Formula & Symmetry & System & Functional & Remark & Result & expt. \\
\hline
hafnium-doped rocksalt GaN, dopant site fraction 12.5%, compensating cation-vacancy site fraction 4.17% & - & 0 GPa, Ga$_{40}$Hf$_6$N$_{48}$ quasirandom supercell, single configuration & PBEsol & not checked against measurements & a 4.281 angstrom & - \\
ZrO$_2$:(Sc,F) in the polar Pca2₁ phase, 6.25% cation-site Sc and 3.12% anion-site F & - & 0 GPa, Zr$_{30}$Sc$_2$O$_{62}$F$_2$ quasirandom supercell, single configuration & PBEsol & not checked against measurements & a 5.254 angstrom; b-axis length 5.048 angstrom; c-axis lattice constant 5.075 angstrom & - \\
layered hexagonal (held flat) GaN with B on 16.7% of the cation sites & - & clamped to the wurtzite phase's (0001) plane at +2% biaxial strain, one quasi-random Ga40B8N48 cell & r²SCAN+rVV10 & not checked against measurements & a 3.132 angstrom; c-axis lattice constant 5.115 angstrom & - \\
rs-AlN with 8.33 cation% Ca and 8.33 cation% Ti & - & 0 GPa, Al$_{40}$Ca$_4$Ti$_4$N$_{48}$ quasirandom supercell, single configuration & r2SCAN & not checked against measurements & a 4.140 angstrom & - \\
rock salt ZnO with Be on 8.33% of the cation sites & - & stress-free, one quasi-random Zn44Be4O48 cell & LDA & not checked against measurements & a 4.204 angstrom & - \\
L12 ScPt$_3$ & Pm-3m, cubic & - & RPBE & - & lattice constant a 4.033 angstrom & a = 3.958 Å (ordered Cu3Au type) \\
polar orthorhombic (Pca21) Hf0.5Zr0.5O2 with Ba on 3.12% of the cation sites and compensating vacancies on 1.56% of the O sites & - & (111) film at -3% biaxial strain, one quasi-random Zr16Hf15BaO63 cell & r2SCAN & not checked against measurements & a 5.216 angstrom; b-axis length 5.005 angstrom; c-axis lattice constant 5.054 angstrom & - \\
layered hexagonal (held flat) Ga0.75Sc0.25N with Y on 2.08% of the cation sites & - & stress-free, one quasi-random Ga35Sc12YN48 cell & LDA & not checked against measurements & a 3.404 angstrom; c-axis lattice constant 4.523 angstrom & - \\
lutetium-doped GaN, hexagonal BN-like polymorph with planarity enforced, 16.7% cation-site doping & - & epitaxially strained to the (0001) plane of the wurtzite phase at +2% biaxial strain, single Ga$_{40}$Lu$_8$N$_{48}$ SQS & r²SCAN+rVV10 & not checked against measurements & a 3.330 angstrom; c-axis lattice constant 4.847 angstrom & - \\
B2 YCd & - & - & RPBE & - & lattice constant a 3.797 angstrom & a = 3.719 Å (diffraction) \\
L12 HfRh$_3$ & - & - & PBEsol & - & lattice constant a 3.895 angstrom & a = 3.916 Å (Cu3Au type) \\
LuPd$_2$Si$_2$ & I4/mmm, tetragonal & - & r2SCAN & - & lattice constant a 4.073 angstrom; c lattice constant 9.946 angstrom & - \\
substoichiometric polar Pca2_1 HfO$_2$ with uncompensated oxygen vacancies occupying 3.12% of the O sublattice & - & -2% biaxially strained (111) film, modeled with a cell of Hf$_{32}$O$_{62}$ & LDA & not checked against measurements & a 5.135 angstrom; b-axis length 4.936 angstrom; c-axis lattice constant 4.942 angstrom & - \\
HgIn & R-3m, rhombohedral & - & PBEsol & - & a$_{hex}$ 3.603 angstrom; c-axis length of the hexagonal unit cell 13.104 angstrom & - \\
rs-AlN with 12.5 cation% Ca and 12.5 cation% Ti & - & 0 GPa, Al$_{36}$Ca$_6$Ti$_6$N$_{48}$ quasirandom supercell, single configuration & r²SCAN+rVV10 & not checked against measurements & a 4.183 angstrom & - \\
FE-phase ZrO$_2$ (Pca21) with [La] = 6.25% of cation sites, compensating [V_O] = 1.56% of O sites and the dopants filling consecutive cation c-planes one by one & - & relaxed lattice, Zr$_{30}$La$_2$O$_{63}$ simulation cell & r²SCAN+rVV10 & not checked against measurements & a 5.285 angstrom; b-axis length 5.101 angstrom; c-axis lattice constant 5.123 angstrom & - \\
wurtzite Al$_{0.75}$Sc$_{0.25}$N with oxygen substituted on 6.25% of anion sites and a compensating cation-vacancy concentration of 2.08% of cation sites & - & (0001)-oriented film at 0% biaxial strain, single Al$_{35}$Sc$_{12}$N$_{45}$O$_3$ special quasirandom structure & LDA & not checked against measurements & a 3.203 angstrom; c-axis lattice constant 4.946 angstrom & - \\
TiO$_2$:Sn (rutile, 1 Sn_Ti in 8 f.u.) & - & (001) film, -2% biaxial strain, space group C2/m, ideal rutile axes with a ≤ b & PBEsol & not checked against measurements; functionals give different space groups & lattice constant a 4.530 angstrom; cell length b 4.530 angstrom; c lattice parameter 3.015 angstrom; unit-cell volume per formula unit (V/Z) 30.94 Å³; max. cell-angle deviation from 90° 0.3 ° & - \\
TiO$_2$:Al,Ta (rutile, 1 Al_Ti + 1 Ta_Ti in 8 f.u.) & - & lowest-energy config. found, (001) film, ε$_{biaxial}$ = 0%, SG Cm, ideal rutile axes a ≤ b & PBEsol & not checked against measurements & lattice constant a 4.592 angstrom; cell length b 4.592 angstrom; c lattice parameter 2.949 angstrom; unit-cell volume per formula unit (V/Z) 31.10 Å³; max. cell-angle deviation from 90° 0.2 ° & - \\
zinc blende GaN with Ca on 8.33% of the cation sites and Ti on 8.33% of the cation sites & - & stress-free, one quasi-random Ga40Ca4Ti4N48 cell & PBEsol & not checked against measurements & a 4.562 angstrom & - \\
perovskite compound SrTiO$_3$ & - & P-1 film in (111) orientation, strained -2% along both in-plane directions, a ≤ b ≤ c in the pseudocubic basis & LDA & not checked against measurements & lattice constant a 3.810 angstrom; cell length b 3.824 angstrom; c lattice parameter 3.833 angstrom; unit-cell volume per formula unit (V/Z) 55.80 Å³; mean interoctahedral B–X–B bond angle 168.7 °; max. cell-angle deviation from 90° 1.5 ° & - \\
Mn-doped polar orthorhombic HfO$_2$ (Pca2₁) with Mn on 6.25% of cation sites and charge-compensating vacancies on 3.12% of O sites & - & 0 GPa, Hf$_{30}$Mn$_2$O$_{62}$ quasirandom supercell, single configuration & PBEsol & not checked against measurements & a 5.220 angstrom; b-axis length 5.010 angstrom; c-axis lattice constant 5.068 angstrom & - \\
CaNi$_2$Si & P6$_3$/mmc, hexagonal & - & RPBE & - & lattice constant a 4.0302 angstrom; c lattice constant 10.0325 angstrom & a = 4.004, c = 9.886 Å \\
TaPd$_2$ & Immm, orthorhombic & - & RPBE & - & lattice constant a 2.9252 angstrom; b-axis length 3.8842 angstrom; c lattice constant 8.5674 angstrom & a = 2.896, b = 3.79, c = 8.397 Å (diffraction, on the paper's own axes) \\
polar orthorhombic ZrO$_2$ (space group Pca2₁) & - & (101) film, +2% epitaxial strain & PBEsol & not checked against measurements & a 5.265 angstrom; b-axis length 5.152 angstrom; c-axis lattice constant 5.078 angstrom & - \\
perovskite compound SrZrO$_3$ & - & P21/c film in (111) orientation, strained -2% along both in-plane directions, a ≤ b ≤ c in the pseudocubic basis & PBEsol & not checked against measurements & lattice constant a 4.045 angstrom; cell length b 4.067 angstrom; c lattice parameter 4.067 angstrom; unit-cell volume per formula unit (V/Z) 66.83 Å³; mean interoctahedral B–X–B bond angle 154.1 °; max. cell-angle deviation from 90° 1.6 ° & - \\
zinc blende AlN doped with 16.7% Nd on the cation sites & - & 0 GPa, Al$_{40}$Nd$_8$N$_{48}$ quasirandom supercell, single configuration & PBEsol & not checked against measurements & a 4.545 angstrom & - \\
Pd5GaAs & P4/mmm & - & r2SCAN & - & lattice constant a 3.958 angstrom; c lattice constant 6.884 angstrom & a = 3.949, c = 6.876 Å (tetragonal) \\
ZB AlN containing 8.33% magnesium and 8.33% silicon (cation basis) & - & 0 GPa, Al$_{40}$Mg$_4$Si$_4$N$_{48}$ quasirandom supercell, single configuration & r²SCAN+rVV10 & not checked against measurements & a 4.372 angstrom & - \\
layered hexagonal (held flat) AlN with Zn on 12.5% of the cation sites and Zr on 12.5% of the cation sites & - & stress-free, one quasi-random Al36Zn6Zr6N48 cell & r2SCAN & not checked against measurements & a 3.368 angstrom; c-axis lattice constant 4.324 angstrom & - \\
zinc blende AlN doped with 8.33% Sc on the cation sites & - & 0 GPa, Al$_{44}$Sc$_4$N$_{48}$ quasirandom supercell, single configuration & r²SCAN+rVV10 & - & a 4.407 angstrom & - \\
RuSb & Pnma & - & r2SCAN & - & lattice constant a 5.8756 angstrom; b-axis length 3.821 angstrom; c lattice constant 6.5948 angstrom & a = 5.961, b = 3.702, c = 6.58 Å (diffraction, on the paper's own axes) \\